Simulation summary

formula  symmetry  case  theory  remark  result  experiment
lanthanum yttriate  P-6m2  -0.8% biaxial strain in the (0001) plane  HSE06+BSE  -  n(589 nm) with excitonic effects 1.934  -
Ti3Sn intermetallic  Pm-3m  -1.6% biaxial strain in the (001) plane  GGA-PBEsol  -  cell volume per atom 17.3 A^3/atom  -
HfAu2 intermetallic  I4/mmm  -  GGA-PBEsol  -  formation enthalpy -0.63 eV/atom  -
silver bismuth selenide (Ag3BiSe4)  P-43m  -  HSE  -  cell volume per atom 28.5 A^3/atom  -
Sc3P2Bi  P6_3/mmc  -3% uniaxial strain along [0001]  TM  doubtful: the average over energy may be far from the value at the Fermi level itself, and can even change the other way  DOS within ~0.4 eV of EF 0.368 states/eV per atom  -
C10H12N2O8S2  P-1  at 1.5 GPa  HSE06+D3(BJ)  doubtful: the cell isn't fully relaxed  cell volume per atom 9.5 A^3/atom  C10H12N2O8S2 (P-1) at ambient pressure: volume = 10.53 Å³/atom (diffraction)
trinickel tetraselenide  C2/m  on the lattice of Pd3Se4  PBEsol+DMFT  -  long-time d-shell moment in the paramagnet (maximum over sites) 0.239 μB; maximum equal-time d-shell moment 1.110 μB; quasiparticle mass renormalization 1.397  -
hexagonal WC  P-6m2  -  r2SCAN+SOC  -  cell volume per atom 10.4 A^3/atom  volume = 10.38 Å³/atom (300 K, diffraction)
Mg2CdZnO4  P3m1  +1.2% biaxial strain in the (0001) plane  vdW-DF-cx  -  cell volume per atom 13.4 A^3/atom  -
CoNi2Pd3 intermetallic  R32  -  r²SCAN  -  magnetic moment 0.76 μB per atom  -
CdI2-type hafnium(IV) sulfide  -  -2% uniaxial strain along [0001]  HSE06+D3  -  mean transverse strain ε_trans 0.062 %  -
SrAuAl intermetallic  Pnma  -  MACE-MPA-0 (machine-learned potential)  -  VRH shear modulus G 21.53 GPa; Hill-averaged Young's modulus 55.98 GPa; isotropic Poisson ratio (VRH) 0.300; vL (polycrystal) 3.248 km s⁻¹; S-wave velocity of the polycrystalline material 1.736 km s⁻¹; θD from elastic constants 199.8 K  -
GaSnBi2 intermetallic  Fm-3m  -  GGA-PBEsol  -  calculated bandgap energy 0.00 eV  -
barium aluminum lead oxide (BaAl2PbO6)  R-3  -  GGA-PBEsol  -  effective mass of electrons 0.47 m_0  -
mercury tin sulfide (HgSnS2)  Amm2  -  TASK  -  DOS within ~0.2 eV of EF 0.329 states/eV per atom; average Fermi velocity 7.723 10⁵ m/s  -
NbMoSi2C4  P3m1  P3m1 order with 10% unlike pairs  PET-OMat-S (machine-learned potential)  -  formation enthalpy 0.12 eV/atom  -
Co2Ni2AgAl5 intermetallic  P2/m  -  GGA-PBEsol  -  cell volume per atom 12.4 A^3/atom  -
C2H6Zn  P2_1/c  at 2 GPa  DD-RSH-CAM  -  calculated minimum direct band gap 6.952 eV  -
AgSeO3  P21/m  on the lattice of AgTeO3  HSE  -  calculated minimum direct band gap 1.727 eV  -
In3GaTe2Se2  R3m  +2.4% biaxial strain in the (0001) plane  PBEsol+D3(BJ)  -  calculated minimum direct band gap 0.278 eV  -
CoNi3Al2 intermetallic  Pmmm  spins up-up-down  GGA-PBEsol  -  mean nearest-neighbour distance 2.463 Å  -
GeZr3SnO10  R3m  on the lattice of HfZr3SnO10  GGA-PBEsol  -  calculated minimum direct band gap 2.327 eV  -
dinitrogen oxide  Pnma  -  rev-vdW-DF2  -  cell volume per atom 15.3 A^3/atom  -
Cd2Gd intermetallic  Fd-3m  on the lattice of Mg2Gd  GGA-PBEsol  -  mean nearest-neighbour distance 3.181 Å; average distance from the Cd site to its 6 nearest neighbors 3.008 Å  -
Ru6SiSb  P4/mmm  -  MACE-MPA-0 (machine-learned potential)  without LO-TO splitting  highest Γ-point phonon frequency 222 1/cm  -
Zr4NiGaN2  P-6m2  -  GGA-PBEsol  -  calculated bandgap energy 0.00 eV  -
MgSn2P2  R-3m  -  OFR2  -  formation enthalpy -0.24 eV/atom  -
Sr3Hf2S7  I4/mmm  -  vdW-DF  doubtful: it includes the strain energy of another functional's geometry  formation enthalpy -2.16 eV/atom  -
TiWS2Se2  P-3m1  -  vdW-DF-cx  -  DOS within ~0.2 eV of EF 0.310 states/eV per atom  -
indium gallium aluminum phosphide (InGaAl3P5)  R3m  -  PET-MAD-S 1.6 (machine-learned potential)  -  cell volume per atom 21.5 A^3/atom  -
SbInF6  R-3  -2.25% biaxial strain in the (0001) plane  r²SCAN  doubtful  direction-averaged hole mass mh (harmonic mean) 1.772 m_0  -
scandium bismuth oxide (Sc3BiO)  Pm-3m  -  r²SCAN  -  DOS within ~0.2 eV of EF 1.115 states/eV per atom  -